Simulation summary

C10H8N2S2 [P21/c]; rVV10; cell volume per atom 10.5 A^3/atom; vs measured: volume = 10.94 Å³/atom (153 K, diffraction)
Tl4F3Br [Pmmm]; r²SCAN; cell volume per atom 25.9 A^3/atom
W [Fd-3m]; r²SCAN; cell volume per atom 16.6 A^3/atom; vs measured: W (Im-3m): volume = 15.85 Å³/atom (298 K, diffraction)
TiAuAl [P63/mmc], -0.75% biaxial strain in the (10-10) plane; HSE06; cell volume per atom 16.1 A^3/atom
FeNi3S4 [P-43m]; MACE-MPA-0 (machine-learned potential); cell volume per atom 16.5 A^3/atom
In9GaPb2 [P4/mmm]; BEEF-vdW; cell volume per atom 29.0 A^3/atom
GeSi5 [P2/c], biaxial ε∥ = +3%, (001) plane; GFN1-xTB (tight binding); cell volume per atom 23.1 A^3/atom
chalcopyrite MgSiAs2, biaxial ε∥ = -1.5%, (100) plane; HSE06; cell volume per atom 22.9 A^3/atom
Te2Se [P63mc], initial space group P63mc; rev-vdW-DF2; cell volume per atom 30.0 A^3/atom
Rh7Si [Fm-3m]; PET-OMat-S (machine-learned potential); cell volume per atom 13.8 A^3/atom
CrSnO2 [P63/mmc], parallel magnetic moments; AM05; cell volume per atom 13.2 A^3/atom
Pb3Hg2S2Te3 [Cm]; PBEsol; cell volume per atom 28.6 A^3/atom
W2Se3Te [R3m]; rVV10; cell volume per atom 22.6 A^3/atom
Cd3HfRh8 [P3m1]; BLYP; cell volume per atom 17.3 A^3/atom
Mg4ZnSeTe4 [Cm], biaxial ε∥ = +0.75%, (001) plane; PBEsol; cell volume per atom 30.9 A^3/atom
Fe3Si4 [C2/m], FM ordering; PBEsol; cell volume per atom 12.4 A^3/atom
LaCu5 [F-43m]; r²SCAN; cell volume per atom 15.2 A^3/atom
Mg4SSe2Te [R3m]; PBEsol; cell volume per atom 26.8 A^3/atom
C2H12Ga2N2 [P21/c], at 4 GPa; rVV10; cell volume per atom 7.9 A^3/atom
Hg3S2Te [Imm2]; PBEsol (remark: doubtful: it relaxed to a cell whose proportions differ from the given one's by over 8%); cell volume per atom 28.3 A^3/atom
Ge2Bi2Te5 [Cm], biaxial ε∥ = +0.8%, (100) plane; HSE06; cell volume per atom 33.4 A^3/atom
ZrPt4Au4 [I4/mmm]; PBEsol; cell volume per atom 16.3 A^3/atom
Sn4SSe2Te [P4/mmm]; LDA; cell volume per atom 26.1 A^3/atom
NiMoF6 [R-3], -1.2% uniaxial strain parallel to [0001]; HSE06; cell volume per atom 13.6 A^3/atom
C6H10Cl4N4Sn [P-1], 1 GPa; r2SCAN+D3(BJ)-ATM; cell volume per atom 12.5 A^3/atom
BiInO3 [Pnma]; r²SCAN; cell volume per atom 13.8 A^3/atom; vs measured: volume = 13.99 Å³/atom (diffraction)
As2S2Se [R-3m], biaxial ε∥ = +1.5%, (0001) plane; rev-vdW-DF2; cell volume per atom 21.6 A^3/atom
SrSnS2 [Amm2]; r²SCAN; cell volume per atom 25.0 A^3/atom
Cd4ZnS5 [I-4m2], biaxial ε∥ = -0.8%, (001) plane; r²SCAN; cell volume per atom 24.1 A^3/atom
TiPt3Au2 [Cmmm]; EAM (force field); cell volume per atom 16.1 A^3/atom
TiSeS [P-4m2]; r²SCAN; cell volume per atom 21.1 A^3/atom
InGa6As7 [R3m], biaxial ε∥ = -2.4%, (0001) plane; r²SCAN; cell volume per atom 22.7 A^3/atom